Simulation summary

Experimentally, Al2SrO4 (P21) has an optical gap of 6.5 eV (onset of fundamental absorption in VUV spectra). At the an optimally tuned hybrid with spin-orbit coupling level, monoclinic Al2SrO4 (structure from r2SCAN relaxation) shows a computed least direct gap of 7.83 eV.
In the lab, ZnCaOS (P63mc) shows a band gap of 4.27 eV (powder, diffuse reflectance). According to r²SCAN0, ZnCaOS (P6_3mc, No. 186) (structure from r2SCAN relaxation) has a computed least direct gap of 5.09 eV.